Within MACE-MPA-0 (machine-learned potential), Sr2RuNbO6 (space group P4/mmm, #123) is found to have a formation energy of -2.48 eV per atom.

Within PBEsol, TiTaGe2Si2 (space group F222, #22) is found to have a formation energy of -0.50 eV per atom.

potassium niobate (space group Amm2, #38) (started as Pm) was studied in MACE-MPA-0 (machine-learned potential), where its formation energy equals -2.60 eV per atom. As measured, it has a formation enthalpy of -1336 kJ/mol (orthorhombic perovskite, powder, 298 K, oxide melt solution calorimetry with thermochemical cycle).

Y12Co5Bi (space group Immm, #71) was studied in PBE, where its formation energy equals -0.28 eV per atom.